Calculated properties

cubic BaMoO₃, Te_Mo defect, 25% Te by AM05 (remark: doubtful: the cell's symmetry or starting geometry may have kept it from a lower structure) => N(E) within ~0.4 eV of EF 0.360 states/eV per atom
VAgAl₂ in P4/mmm, tetragonal, (110) facet, 5.8 Å film by r2SCAN (remark: doubtful) => average nearest-neighbour interatomic distance 2.711 angstrom, distance between the top and bottom atomic planes of the slab 4.224 angstrom, separation of the closest pair of atoms 2.600 angstrom
CsAgZrF₆ in P312, trigonal, V_Cs⁰ defect, 54-atom cell, from the pure elements by HSE06 (remark: doubtful: it includes the strain energy of another functional's geometry) => E_form 6.67 eV
Hf₂Rh₆C in Fm3̄m, cubic, (111) facet, 18.3 Å film by r2SCAN+rVV10+SOC => E_vac − EF 5.26 eV
W₂S₃Te in Cm, monoclinic, ultrathin sheet, 2 layers by r2SCAN+D3(BJ)-ATM+SOC => calculated Eg^dir 0.459 eV
spinel cadmium chromium sulfide in Fd3̄m, cubic by HSEsol => calculated widest band gap in the vicinity of the Fermi level 1.855 eV, calculated HOMO-LUMO gap 1.855 eV, largest on-site spin moment 3.138 Bohr magnetons; vs experiment: optical gap 1.57 eV (spinel, optical measurements), ordered moment 3 μB (normal cubic spinel, single crystal, for Cr, 2 K, SQUID magnetometry)
SrMoF6 in P312, neutral F interstitial, 24-atom cell by r2SCAN (remark: doubtful: two programs disagree under PBEsol) => total magnetic moment per cell 5 Bohr magnetons
Ca₂AgCu₃Sn₄ in P4̄m2, tetragonal by HISS => N(E) within ~0.4 eV of EF 0.312 states/eV per atom
AgTeF6 in Fm-3m, (001) surface, 8.6 Å film by HSE06 => calculated E_gap 0.00 eV
CoCuAl3 in R3m, (11-20) surface, 6.8 Å film by r2SCAN => N(E) within ~0.2 eV of EF 0.438 states/eV per atom, spin polarization ratio near the Fermi energy 1.92 %, largest on-site spin moment 1.895 Bohr magnetons
Sc₄SbTe₄ in C2/m, monoclinic, V_Te⁰ defect (4-fold site), 27-atom cell, from the pure elements by PET-OMAD-S (machine-learned potential) => E_form 3.21 eV
Cs2PbF6 in P-3m1, neutral Cs vacancy, 27-atom cell by HSE06 => calculated widest band gap in the vicinity of the Fermi level 5.332 eV, calculated HOMO-LUMO gap 0.000 eV, total magnetic moment per cell 1 Bohr magnetons, largest on-site spin moment 0.166 Bohr magnetons
In3Al2As5 in C2/m, neutral As vacancy (site 1 of 3), 30-atom cell by r2SCAN => mean outward relaxation of the nearest neighbours around the defect 0.209 angstrom, largest displacement magnitude among host-lattice atoms 0.357 angstrom
Pd₂NiTe₂ in Ibam, orthorhombic, (010) facet, 11.3 Å film by r2SCAN => E_vac − EF 4.61 eV
Ir₁₂CoNi₂ in I4/m, tetragonal by vdW-DF-cx => magnetic moment per atom 0.14 μB per atom
Hf2PdCu in P4/mmm, (110) surface, 9.2 Å film by r2SCAN => average nearest-neighbour interatomic distance 2.706 angstrom, distance between the top and bottom atomic planes of the slab 7.045 angstrom, separation of the closest pair of atoms 2.660 angstrom